Task: estimate the MS-B86bl result for Ca2Al2Se5 (space group Ima2).
Answer: calculated band-gap energy 1.1 eV

Q: What does BEEF-vdW give for cubic Ta3Ir (space group Pm-3n, cubic)?
A: The bulk modulus B is 242 GPa.

Task: estimate the r²SCAN+SOC result for Zr2Co2Au (space group Immm).
Answer: magnetization M 0.2 μB/atom

Experimentally, MgLiVO4 (Cmcm) at ambient pressure has a band gap of 3.43 eV (powder, UV-Vis diffuse reflectance).
Q: What does M08-HX give for orthorhombic MgLiVO4 (space group Cmcm, orthorhombic) (under 10 GPa)?
A: The calculated band-gap energy is 8.6 eV.

Task: estimate the SG4 result for tetragonal Mg2Sc2Ag3Zn (space group P-4m2, tetragonal).
Answer: ΔEf -0.3 eV atom⁻¹

Task: estimate the OFR2 result for AuAg2 (space group C2/m).
Answer: mean density of states in a window of roughly ±0.2 eV centred on EF 0.257 states/eV per atom

Q: What does r²SCAN+D3(BJ) give for trigonal TiMoS2Te2 (space group P3m1, trigonal) ([11-20], [0001] shear strain component = +1.5%)?
A: The nearest-neighbor distance averaged over all atoms is 2.525 Å, the smallest first-neighbour distance of molybdenum is 2.445 Å and the longest Mo–neighbour distance in the first coordination sphere is 2.721 Å.

Q: What does PBEsol give for hexagonal ScAgO2 (space group P63/mmc, hexagonal) (-0.5% biaxial strain parallel to (0001))?
A: The lattice parameter a is 3.173 Å, the lattice constant c is 12.33 Å, the density is 5.710 g/cc, the nearest-neighbor distance averaged over all atoms is 2.068 Å, the smallest first-neighbour distance of oxygen is 2.057 Å and the longest O–neighbour distance in the first coordination sphere is 2.099 Å.